First-principles data

Measurements on ScNi (Pm-3m) find a volume of 15.94 Å³/atom (diffraction). We ran r2SCANh on ScNi (space group Pm-3m) and found that its atomic volume is 16 Å³/atom.

When Zn2In2S5 (R3m) is measured, the volume is 22.00 Å³/atom (diffraction). We ran MS2 on Zn2In2S5 (space group R3m) and found that its atomic volume is 22 Å³/atom.

In experiments on Co2TiGa (Fm-3m), the volume is 12.47 Å³/atom (diffraction). We ran revPBE+D3 on Heusler Co2TiGa and found that its atomic volume is 12 Å³/atom.

Experiment gives CuAlS2 (I-42d) a volume of 18.38 Å³/atom (diffraction). We ran r2SCAN on chalcopyrite CuAlS2 (space group I-42d) and found that its atomic volume is 18 Å³/atom.

In experiments on Lu2O3 (Ia-3), the volume is 14.04 Å³/atom (diffraction). When Lu2O3 (space group Ia-3) is calculated with PBE+D3, the atomic volume is 14 Å³/atom.

We ran RPBE on cubic elpasolite Cs2KMnF6 and found that its atomic volume is 21 Å³/atom.

When PbMoO4 (I41/a) is measured, the volume is 14.88 Å³/atom (diffraction). When wulfenite (PbMoO4) (space group I41/a) is calculated with vdW-DF2, the atomic volume is 16 Å³/atom.

In experiments on Ba2YInSe5 (Cmc21), the volume is 29.37 Å³/atom (153 K, diffraction). When Ba2YInSe5 (space group Cmc21) is calculated with PBE+D3, the atomic volume is 29 Å³/atom.